Computed values

When ThCuPO (P4/nmm) (-1% biaxial strain in the (110) plane) is calculated with MACE-MPA-0 (machine-learned potential), the volume per atom is 15.6 Å³ per atom.

When OsPd8 (I4/mmm) is calculated with hybrid DFT (HSE06), the calculated band gap E$_g$ is 0.00 eV.

We ran vdW-DF-C09 on Mg$_2$VO$_3$ (Immm) (remark: doubtful) and found that its hole eff. mass (directional harmonic avg.) is 2.211 m₀.

We ran vdW-DF-cx on LuMoN$_2$ (R-3m) and found that its density of electronic states g(E) within roughly 0.2 eV on either side of the Fermi level is 0.403 states/eV per atom and its average Fermi velocity is 4.400 10⁵ m/s.

When D022 Pd$_3$In is calculated with MS-B86bl, the density of electronic states g(E) within roughly 0.2 eV on either side of the Fermi level is 0.457 states/eV per atom and the average Fermi velocity is 5.744 10⁵ m/s.

When SrCuGe$_3$ (I4mm) (on the lattice of SrPdGe3) is calculated with DFT-PBEsol, the density of electronic states g(E) within roughly 0.2 eV on either side of the Fermi level is 0.244 states/eV per atom.

We ran MS2 on HfSn2 (Cmcm) (+4.5% shear strain between [001] and [010]) and found that its density of electronic states g(E) within roughly 0.2 eV on either side of the Fermi level is 0.360 states/eV per atom, its energy difference ΔE with respect to the unstrained lattice is 7.110 meV atom⁻¹ and its shear component of the stress tensor is 2.252 GPa.

We ran MACE-MPA-0 (machine-learned potential) on Pd$_2$MnGa (Fm-3m) and found that its G$_{Hill}$ is 22.87 GPa, its polycrystalline Young's modulus (Hill) is 65.34 GPa, its elastic modulus C$_{11}$ is 153.2 GPa, its elastic modulus C$_{12}$ is 152.0 GPa, its elastic modulus C$_{44}$ is 73.54 GPa and its VRH Poisson's ratio is 0.428.

When WSe$_3$O$_{12}$ (C2) (-2% uniaxial strain along [001]) is calculated with PET-MAD-S 1.6 (machine-learned potential), the volume per atom is 9.5 Å³ per atom.

We ran PBEsol+DMFT on Co$_2$AgCuAl$_6$ (P3m1) and found that its largest screened d-shell local moment in the paramagnetic phase is 0.126 μB, its largest instantaneous d-shell moment m$_{inst}$ is 1.324 μB and its mass enhancement m*/m is 1.212.

We ran hybrid DFT (HSE06) on TaPtGe (P2$_1$/m) and found that its calculated band gap E$_g$ is 0.00 eV.

We ran PET-OMAD-S (machine-learned potential) on Rh7Ag (Fm-3m) and found that its lowest zone-center optical phonon frequency (negative if imaginary) is 110.6 cm-1.

When Li$_2$YScS$_4$ (P2/m) is calculated with LMBJ, the hole eff. mass (directional harmonic avg.) is 0.954 m₀.

We ran r2SCAN+D3(BJ) on oxygen difluoride (OF$_2$) (Pnma) (at 8 GPa) (remark: doubtful) and found that its unit-cell parameter a is 9.020 angstrom, its b-axis length is 2.755 angstrom, its c-axis lattice parameter is 4.805 angstrom, its density ρ is 3.003 g/cc, its average nearest-neighbor distance is 1.411 angstrom and its min. O–1NN distance is 1.410 angstrom.

We ran DFT (LDA) on Ta$_2$W$_4$C$_3$N$_3$ (P3m1) (remark: doubtful: it includes the strain energy of another functional's geometry) and found that its E$_{form}$ is -0.61 eV atom⁻¹.

We ran TPSS on Ag$_7$Ge (Fm-3m) (+1% biaxial strain in the (001) plane, other dimensions held) and found that its calculated band gap E$_g$ is 0.00 eV.

When BaMg$_6$Cu$_2$Au$_2$ (Amm2) is calculated with PET-OMAD-S (machine-learned potential), the volume per atom is 20.6 Å³ per atom.

We ran PET-OMat-S (machine-learned potential) on tungsten dinitride (WN$_2$) (R-3m) and found that its volume per atom is 10.1 Å³ per atom.

We ran DFT-PBEsol on YTi2Ge4 (Immm) and found that its E$_{form}$ is -0.57 eV atom⁻¹.

We ran r2SCAN+D3(BJ) on C16H28N2O2Hg (C2) and found that its E$_{form}$ is -0.20 eV atom⁻¹.

We ran r2SCAN+D3(BJ) on CuIrI$_6$ (C2/m) and found that its E$_{form}$ is -0.36 eV atom⁻¹.

When ordered Mg$_{0.25}$Cd$_{0.625}$Zn$_{0.125}$O (P4mm) is calculated with r2SCAN+rVV10 (remark: doubtful: it includes the strain energy of another functional's geometry), the E$_{form}$ is -1.32 eV atom⁻¹.

We ran TM on MoPt$_2$ (Immm) (at 12 GPa) and found that its volume per atom is 14.4 Å³ per atom. In experiments on MoPt2 (Immm) at ambient pressure, the volume is 14.77 Å³/atom (diffraction).

When silane (SiH$_4$) (I-43m) is calculated with DFT (LDA), the B$_0$ is 9 GPa. When SiH4 (phase not stated) is measured, the bulk modulus is 7.8 GPa.